{"formula": "PbO-type iron(II) telluride", "xc": "rVV10", "spin moment of Fe [μB]": 2.28, "experimental value": "ordered moment = 2 μB (for Fe, approximate value, slight excess Fe, neutron diffraction)"}
{"formula": "cesium antimony bromide (Cs₃Sb₂Br₉)", "sg": "P-3m1, No. 164", "xc": "RPBE", "volume [Å³ per atom]": 46.5, "experimental value": "volume = 37.80 Å³/atom (diffraction)"}
{"formula": "half-Heusler titanium cobalt antimonide", "xc": "vdW-DF-cx", "elastic constant C33 [GPa]": 282, "elastic constant C44 [GPa]": 71.4, "elastic constant C66 [GPa]": 71.4}
{"formula": "Lu1 Pr1 Se3", "sg": "Cmcm, No. 63", "xc": "optB86b-vdW", "formation energy [eV per atom]": -1.91}
{"formula": "antifluorite lithium telluride", "sg": "Fm-3m, No. 225", "xc": "vdW-DF-cx", "lattice constant a [Å]": 6.508, "experimental value": "a = 6.517 Å"}
{"formula": "cadmium germanium phosphide chalcopyrite", "xc": "rev-vdW-DF2", "computed band gap [eV]": 0.64, "experimental value": "band gap = 1.72 eV (chalcopyrite, 300 K, direct, undoped)"}
{"formula": "L10 titanium aluminide", "xc": "r2SCANh", "volume [Å³ per atom]": 16.2}
{"formula": "monoclinic nickel tungstate", "xc": "PBE+U", "spin moment of Ni [μB]": 1.73, "experimental value": "ordered moment = 2.25 μB (single crystal, for Ni, single-crystal neutron diffraction)"}